Computed values

GeSiO4 in C2, #5 by PET-MAD-S 1.6 (machine-learned potential) => cell volume per atom 15.4 A^3/atom
Na2TaNbO6 in R-3, #148 by GGA-PBE => cell volume per atom 12.2 A^3/atom
aluminum arsenide by GGA-PBE => cell volume per atom 23.6 A^3/atom; vs experimental value: volume 22.67 Å³/atom (diffraction)
silicon in Ia-3, #206 by PET-MAD-S 1.6 (machine-learned potential) => cell volume per atom 18.4 A^3/atom; vs experimental value: volume 18.26 Å³/atom (diffraction)